Formula, Space group, Case, Theory, Remark, Result, expt.
Al1 Cr1 Ga2 O6, No. 146, -, r2SCAN meta-GGA, doubtful, mean electron effective mass 0.41 electron masses, -
SrCuSn2, Cmcm, "(001) surface, 9.0 Å film", SOGGA, -, work function 3.9 eV, -
VW3Cr4, P4/mmm, -, r2SCAN meta-GGA, -, formation energy 0.1 eV per atom, -
anti-K2NiF4-type K₄OBr₂, -, "(100) surface plane, 5.1-Å-thick slab", vdW-DF2, doubtful: it includes the strain energy of another functional's geometry, surface energy 0.2 J/m², -
La1 Mg1 Sn1, No. 194, "Ag on the Mg site, 1-in-12 replacement", DFT-LDA, doubtful: it includes the strain energy of another functional's geometry, substitution energy 0.0 eV, -
K2HgGeSe4, I-42m, "(100) surface, 7.9 Å film", BLYP, doubtful: it includes the strain energy of another functional's geometry, surface energy 0.1 J/m², -
Ir1 Sr2 Zn1, No. 160, "(112̄0) surface plane, 10.8-Å-thick slab", HSE06 hybrid DFT, doubtful: it includes the strain energy of another functional's geometry, surface energy 0.7 J/m², -
Mo1 Ta3 W3, No. 160, "(112̄0) surface plane, 6.8-Å-thick slab", DFT (PBEsol), -, theoretical band gap 0.0 eV, -
Mo2 S5 Se3 Sn2, No. 8, -, r2SCAN+D3(BJ), -, theoretical smallest direct gap 0.508 eV, -
In3 Pd2 Pt1 Y3, No. 189, "(101̄0) surface plane, 13.1-Å-thick slab", r2SCAN+SOC, doubtful, density of states within about 0.2 eV of the Fermi level 0.650 states/eV per atom, -
In1 Sb1 Se1, No. 6, "2D sheet, 1L", PET-OMAD-S+D3(BJ) (machine-learned potential), -, formation energy -0.1 eV per atom, -
Nb4N5, I4/m, -, PET-MAD-S 1.6 (machine-learned potential), -, volume 11 Å³ per atom, volume = 11.28 Å³/atom (diffraction)